InGaMgS₄ [#160] was studied in DFT-PBEsol (remark: doubtful), where its average high-frequency dielectric constant equals 7.272 and its mean long-wavelength refractive index equals 2.697.
BaHf₄O₉ [#59] was studied in evGW0@r²SCAN, where its calculated E_g (direct) equals 6.260 eV.
Hf2Br5Cl [Amm2] was studied in HSE06+D3(BJ), where its average volume per atom equals 28.7 Å³/atom.
Measurements on HgS (F-43m) find a volume of 25.05 Å³/atom (diffraction). mercury sulfide [#119] was studied in SCAN, where its average volume per atom equals 25.9 Å³/atom.
Within DD-PBE0, HoBi2O4I [P4/mmm] is found to have a max. atomic spin moment m_s of 3.910 μ_B.
Al4Ni3Ag [P-4m2] was studied in DFT-PBEsol, where its average volume per atom equals 13.2 Å³/atom.
Within LAK, half-Heusler MgCuSb [F-43m] (-1.5% biaxial strain in the (001) plane) is found to have a mean density of states in a window of roughly ±0.2 eV centred on E_F of 0.120 states/eV per atom, a total energy per atom referenced to zero strain of 3.253 meV atom⁻¹ and a direction-averaged in-plane stress σ_ip (positive for tension) of -1.706 GPa.
PdNiAu₆ [#139] was studied in PET-OMat-S (machine-learned potential), where its average volume per atom equals 16.7 Å³/atom.
Hf₂CoCu₃Al₂ [#156] was studied in optB88-vdW, where its mean density of states in a window of roughly ±0.2 eV centred on E_F equals 0.533 states/eV per atom.
Within DFT (LDA), TiTaS₂Se₂ [#12] is found to have a mean density of states in a window of roughly ±0.2 eV centred on E_F of 0.453 states/eV per atom.
Within PET-MAD-S 1.6+D3(BJ) (machine-learned potential), C₆H₁₂Se₂ [#2] (under 1.5 GPa pressure) is found to have an average volume per atom of 9.2 Å³/atom.
Experiment gives HfO2 (phase not stated) a Poisson's ratio of 0.2. Within WC, rutile hafnium oxide [#136] is found to have an elastic tensor component C33 of 485.1 GPa, an elastic tensor component C44 of 105.0 GPa and a VRH Poisson's ratio of 0.305.
Within DFT (r2SCAN), calcium selenite [#14] (-1.5% equibiaxial strain in (010)) is found to have a CBM effective mass of 1.38 m_e.
ordered Ba₀.₅Sr₀.₅Zr₀.₅Ti₀.₅O₃ [#216] was studied in rev-vdW-DF2, where its average volume per atom equals 13.6 Å³/atom.
Within vdW-DF2, Ca₃Ga₃Si₂SbO₁₄ [#150] is found to have a calculated E_g (direct) of 3.815 eV.
Within hybrid DFT (HSE06), MgLa2ZrO6 [R-3] (+1.5% biaxial strain in the (0001) plane) is found to have an average volume per atom of 13.4 Å³/atom.
Cd6Rh2Pt [P-3m1] was studied in SevenNet-0 (machine-learned potential), where its E_form equals -0.12 eV/atom.
Within PET-MAD-S 1.6 (machine-learned potential), CsY₂TlTe₄ [#187] is found to have an E_form of -1.49 eV/atom.
RhCuAl₂ [#123] was studied in DFT-PBEsol, where its elastic-constant Debye temperature T_D equals 457.7 K.
Experimentally, unstrained TlCl (Pm-3m) has an electronic permittivity of 4.76 (293 K) and a refractive index of 2.25 (at 600 nm). rock-salt TlCl [Fm-3m] (-1% biaxial strain in the (110) plane) was studied in DFT-PBEsol, where its lowest optical phonon frequency at Γ (imaginary shown as negative) equals 76.24 cm-1, its average high-frequency dielectric constant equals 4.716 and its mean long-wavelength refractive index equals 2.172.
Within DFT-PBEsol, Ni₆Al₅Si [#65] is found to have an average volume per atom of 11.6 Å³/atom.
Within DFT (r2SCAN), FePt₃Ni₁₂ [#123] is found to have a mean density of states in a window of roughly ±0.4 eV centred on E_F of 1.008 states/eV per atom, a degree of spin polarisation around E_F of -67.82 % and a max. atomic spin moment m_s of 3.113 μ_B.
CdSiO3 [P21/c] (+2% uniaxial strain along [010]) was studied in DFT-PBEsol, where its longest O–neighbour distance in the first coordination sphere equals 1.676 Å and its average lateral strain equals -0.655 %.
Within DFT (r2SCAN), CrIn₂Se₂S₂ [#74] (opposite spins on successive (110) layers) is found to have a lattice parameter a of 7.717 Å, a b-axis lattice constant of 7.717 Å, a c-axis length of 11.11 Å, a D_calc of 5.061 g/cm^3 and a nearest-neighbor distance averaged over all atoms of 2.550 Å.
Within DFT (r2SCAN), GST124 [#166] (+4.5% equibiaxial strain in (0001)) is found to have a strain perpendicular to the (0001) plane of -6.175 %.
Experiment gives USi2 (P6/mmm) a = 4.028, c = 3.852 Å (β, hexagonal, X-ray diffraction). Experiment gives USi2 (phase not stated) a density of 8.98 g/cm³. Within DFT-PBEsol, USi2 [P6/mmm] (remark: doubtful: the cell's symmetry or starting geometry may have kept it from a lower structure) is found to have a D_calc of 10.26 g/cm^3, a nearest-neighbor distance averaged over all atoms of 2.637 Å, a lattice parameter a of 4.509 Å, a c-axis length of 2.705 Å and a mean bond length between the Si site and its 11 nearest neighbours of 2.802 Å.
CrSn2TaO8 [Immm] was studied in DFT-PBEsol, where its average volume per atom equals 11.5 Å³/atom.
Within DFT (r2SCAN), La₂Pt₃ZnSn₄ [#115] (+1.5% equibiaxial strain in (001)) is found to have a strain perpendicular to the (001) plane of -1.858 %.
Within hybrid DFT (HSE06), double perovskite La₂NiPtO₆ (opposite spins on successive (001) layers) is found to have a calculated E_g (direct) of 3.353 eV and a max. atomic spin moment m_s of 1.697 μ_B.
WPtS₃Se [#6] was studied in DFT (r2SCAN) (remark: doubtful: it includes the strain energy of another functional's geometry), where its E_form equals -0.38 eV/atom.
LuCdSn₂ [#129] was studied in DFT-PBEsol, where its lowest optical phonon frequency at Γ (imaginary shown as negative) equals 52.57 cm-1.
Ca2IrZnC [P4/mmm] was studied in DFT-PBEsol, where its mean density of states in a window of roughly ±0.2 eV centred on E_F equals 0.455 states/eV per atom, its VRH shear modulus G equals 45.37 GPa, its modulus of elasticity (Hill average) equals 114.9 GPa, its elastic tensor component C11 equals 144.7 GPa, its elastic tensor component C12 equals 8.58 GPa and its elastic tensor component C13 equals 28.50 GPa.